[PBE] Sb2 Si1 Zn1 in R3m, germanium atom occupying a silicon lattice site, 1-in-13 replacement (remark: doubtful: it includes the strain energy of another functional's geometry): ΔE_sub = -0.29 eV
[PBEsol] Mo1 O6 W1 in P4/n, neutral molybdenum-site vacancy, 32 atoms per supercell: net μ_spin per cell = 6.001 Bohr magnetons, largest on-site spin moment = 1.327 Bohr magnetons
[RPBE] Cu1 Pt1 Sn2 in P-3m1, (10-10) surface, 3.5 Å thick (remark: doubtful: it includes the strain energy of another functional's geometry): surface energy σ = 0.72 J/m2
[PBE] Pb1 Sn1 Te3 in R3m, (11-20) surface, 6.5 Å thick: electron affinity (EA) = 4.41 eV
[PBE] beta-zirconium monosilicide in Cmcm, neutral zirconium antisite on the silicon site, 28 atoms per supercell: mean radial displacement of the defect's first coordination shell (positive outward) = 0.091 Å, largest host-atom relaxation distance = 0.188 Å
[EAM (force field)] Ag2 Co1 Cu1 in Ama2: mean atomic volume = 14.6 A^3/atom
[HSE06] AlPO4 (aluminium orthophosphate) in P21, (001) surface, 13.5 Å thick: theoretical electronic band gap = 6.25 eV; vs experimental value: bulk AlPO4 (phase not stated): optical gap 8.1 eV
[PBEsol] tetragonal hafnium(IV) oxide, silicon atom occupying a hafnium lattice site, doped with 6.25% silicon and biaxially strained by +3% in the (001) plane: a = 3.659 Å, lattice parameter c = 5.063 Å, mean distance between the dopant and its 4 nearest neighbours = 1.680 Å, volume change per atom = -0.297 %
[r²SCAN] Al1 C1 Nb1 W1 in P63mc, neutral aluminum antisite on the tungsten site, vs. pure elements, 32 atoms/cell: formation energy E_f = 0.62 eV
[revTPSS] B2 Mg1 O6 Sn1 in R-3, silicon atom occupying a boron lattice site, with 25% silicon: theoretical max. energy gap near EF = 2.218 eV, theoretical HOMO-LUMO energy gap ΔEHL = 0.000 eV
[revTPSS] InCl (indium monochloride) in P21/m: theoretical electronic band gap = 1.16 eV
[PET-MAD-S 1.6 (machine-learned potential)] C1 Ge1 Pb2 in R3m, (11-20) surface, 4.1 Å thick: surface energy σ = 0.51 J/m2
[PBEsol] IrO2 (iridium(IV) oxide) in P42/mnm, iron atom occupying an iridium lattice site, 1-in-8 replacement: N(E) within ~0.4 eV of EF = 0.480 states/eV per atom, near-EF spin polarization = -3.56 %, net μ_spin per cell = 0.966 Bohr magnetons, largest on-site spin moment = 0.907 Bohr magnetons
[HSE06] PdP2 (palladium diphosphide) in C2/c, (001) surface, 12.4 Å thick: theoretical electronic band gap = 0.00 eV; vs experimental value: bulk PdP2 (C2/c): band gap 0.65 eV
[PBEsol] AuNiPdSn in P3m1, (11-20) surface, 4.0 Å film: surface energy σ = 1.13 J/m2
[PBE+D3(BJ)] Mo3SSe4Te in Cm, sheet, 1 layer (remark: doubtful): electron affinity (EA) = 4.03 eV
[r²SCAN] NaC (disodium acetylide) in Immm: mean atomic volume = 17.6 A^3/atom; vs experimental value: volume 18.05 Å³/atom (diffraction)
[SCAN] NbAs (niobium monoarsenide) in I41md, (100) surface, 8.6 Å thick (remark: doubtful: it includes the strain energy of another functional's geometry): surface energy σ = 2.46 J/m2
[PBE] Bi3Sb3SeS2Te6, sheet (remark: doubtful): electron affinity (EA) = 4.02 eV
[PBEsol] L10 AuCu in P4/mmm, (110) surface, 12.1 Å thick: surface energy σ = 1.40 J/m2
[SevenNet-l3i5 (machine-learned potential)] TiVO4 in Cmmm, (010) surface, 9.9 Å film: surface energy σ = 0.54 J/m2
[PBEsol] La2ScInO6 in P21/c, (010) surface, 8.8 Å film: theoretical electronic band gap = 2.80 eV
[rev-vdW-DF2] PbSe (lead monoselenide) in Cmcm, two-dimensional structure, 2-layer: E_vac − E_VBM = 4.63 eV
[PBE] zinc-blende GaAs in F-43m, (110) surface, 6.1 Å film: average nearest-neighbour interatomic distance = 2.478 Å, slab thickness d between the centres of the outermost atoms = 4.542 Å, minimum nearest-neighbour distance = 2.464 Å